First-principles data

* lanthanum gold aluminum silicide La2Au4Al3Si (P-4m2), Pd_Au defect (site 1 of 3), on 1 of 16 sublattice sites: HSE substitution energy -0.51 eV
* ScZrGe4 (Amm2): LDA (remark: doubtful: it includes the strain energy of another functional's geometry) formation energy -0.70 eV/atom
* Ta4MoSi3C8 (P3m1), B_C defect (site 4 of 8), on 1 of 24 sublattice sites: r²SCAN+D3(BJ) density of states within about 0.4 eV of the Fermi level 0.387 states/eV per atom
* Sc4AsP2S (Cmmm): PET-OMAD-S (machine-learned potential) volume 18.2 Å³/atom
* HfZr3Sb2As2 (P3m1), Ge substituting for As (next to 6 Zr), 1 in 8: r²SCAN+SOC density of states within about 0.4 eV of the Fermi level 0.341 states/eV per atom
* hafnium aluminum arsenide Hf6AlAs2 (P-62m): GGA-PBEsol formation energy -0.65 eV/atom
* Cs4Sn2Br3ClI4 (C2/m): r²SCAN hole mass (harmonic mean over directions) 0.208 m_e, energy of mixing from Cs2SnCl2I2 and Cs2SnBr2I2 in the I4/mmm structure 0.849 meV/atom
* barium strontium iron oxide BaSr2Fe2O6 (I4/mmm), (101)-oriented surface, d_slab = 7.6 Å: r²SCAN (remark: not the ground state) surface energy 0.76 J/m2
* K2CdSbH (P2_1/m), (010)-oriented surface, d_slab = 9.6 Å: LDA (remark: doubtful: it includes the strain energy of another functional's geometry) surface energy 0.39 J/m2
* BaAu2InSn intermetallic (I-4m2): HSE (remark: doubtful: it includes the strain energy of another functional's geometry) formation energy -0.58 eV/atom
* CaMgPd intermetallic (Pnma), (001)-oriented surface, d_slab = 12.6 Å: HSE (remark: doubtful: it includes the strain energy of another functional's geometry) surface energy 0.85 J/m2
* barium nickel germanide BaNiGe (P4/nmm), (101)-oriented surface, d_slab = 11.3 Å: r²SCAN work function 3.11 eV
* dicopper oxide (Cmcm), (110)-oriented surface, d_slab = 13.1 Å: r²SCAN electron affinity 4.91 eV; vs observed: Cu2O (cuprite, Pn-3m): electron affinity = 3.3 eV (approximate)
* cesium strontium fluoride (P4/mbm), v_Sr^0 defect, 30-site supercell: GGA-PBEsol net spin moment of the cell 0.000 μB, largest spin moment on one atom 0.473 μB
* AgSbS2 (Pnma), (100) surface, 12.3 Å film: r²SCAN theoretical band gap 0.84 eV; vs observed: bulk AgSbS2 (miargyrite, monoclinic, Cc): band gap = 1.72 eV (powder, diffuse reflectance spectroscopy)
* ZrTi2Nb2N5 (I4mm), (110) surface, 6.5 Å film: HSEsol theoretical band gap 0.00 eV